Calculated properties

orthorhombic Y2MnGa8 (Cmmm, No. 65), La-on-Y substitution, 1/6 substitution
functional: r²SCAN
DOS within ~0.4 eV of E_F: 0.407 states/eV per atom
DOS spin polarization near E_F: -16.89 %
M_tot per cell: 7.877 Bohr magnetons
largest single-site spin moment (m_max): 3.155 Bohr magnetons

tetragonal Hf2Pt9Sb (P4/mmm, No. 123), neutral vacant Pt site (site 1 of 4), 24-atom supercell
functional: HSE
DOS within ~0.4 eV of E_F: 0.267 states/eV per atom

ZrTaV2Ge2 (P4mm), Hf substituting for Zr, 1 in 4
functional: GGA-PBEsol
DOS within ~0.4 eV of E_F: 0.496 states/eV per atom

trigonal ScZrN (P3m1, No. 156), O-on-N substitution, 1/9 substitution
functional: HSE
DOS within ~0.4 eV of E_F: 0.513 states/eV per atom

monoclinic CoPdNi4 (Cm, No. 8), Li-on-Ni substitution (site 1 of 4), 1/24 substitution
functional: r2SCAN+rVV10
DOS within ~0.4 eV of E_F: 0.995 states/eV per atom
DOS spin polarization near E_F: -71.59 %
M_tot per cell: 29.95 Bohr magnetons
largest single-site spin moment (m_max): 2.060 Bohr magnetons

Ti2Sn (P63/mmc), Lu substituting for Sn, 1 in 12
functional: r2SCAN+SOC
DOS within ~0.4 eV of E_F: 0.846 states/eV per atom

orthorhombic WMo7N4 (Pmm2, No. 25), neutral W-on-Mo antisite defect (site 7 of 7), 24-atom supercell
functional: OFR2
DOS within ~0.4 eV of E_F: 0.611 states/eV per atom

cubic Cu3Al (Pm-3n, No. 223), Pb-on-Al substitution, 1/8 substitution
functional: r²SCAN
DOS within ~0.4 eV of E_F: 0.246 states/eV per atom

Ba3Mg4Zn4 (I-42m), Sr substituting for Ba, 1 in 9
functional: HSE
DOS within ~0.4 eV of E_F: 0.703 states/eV per atom

rhombohedral Mn3Ge (R-3m, No. 166)
functional: r2SCAN+rVV10
DOS within ~0.4 eV of E_F: 0.739 states/eV per atom
DOS spin polarization near E_F: -32.01 %
largest single-site spin moment (m_max): 3.208 Bohr magnetons
experiment: Mn3Ge (P63/mmc): ordered moment = 2.5 μB (for Mn, roughly, at 100 K, by neutron diffraction, on a powder)

orthorhombic Ta3W2Mo (Cmmm, No. 65)
functional: GGA-PBEsol
DOS within ~0.4 eV of E_F: 0.711 states/eV per atom

1T-tantalum disulfide (P-3m1, No. 164)
functional: DFT-LDA
DOS within ~0.4 eV of E_F: 0.471 states/eV per atom

fluorite-type purple plague, Nb-on-Au substitution, 1/8 substitution
functional: optB88-vdW
DOS within ~0.4 eV of E_F: 0.307 states/eV per atom

tetragonal HfRhNi2 (P4/mmm, No. 123), neutral vacant Rh site, 32-atom supercell
functional: r2SCAN+rVV10
DOS within ~0.4 eV of E_F: 0.535 states/eV per atom
DOS spin polarization near E_F: -41.55 %
M_tot per cell: 4.076 Bohr magnetons
largest single-site spin moment (m_max): 0.290 Bohr magnetons

Rb2VCl5Br (I4mm), neutral Br vacancy, 36-atom cell
functional: HSE
DOS within ~0.4 eV of E_F: 0.066 states/eV per atom
DOS spin polarization near E_F: 99.94 %
M_tot per cell: 5 Bohr magnetons
largest single-site spin moment (m_max): 1.804 Bohr magnetons

hexagonal HfAuIn (P-6m2, No. 187), Cu-on-Au substitution, 1/12 substitution
functional: GGA-PBEsol
remark: doubtful
DOS within ~0.4 eV of E_F: 0.484 states/eV per atom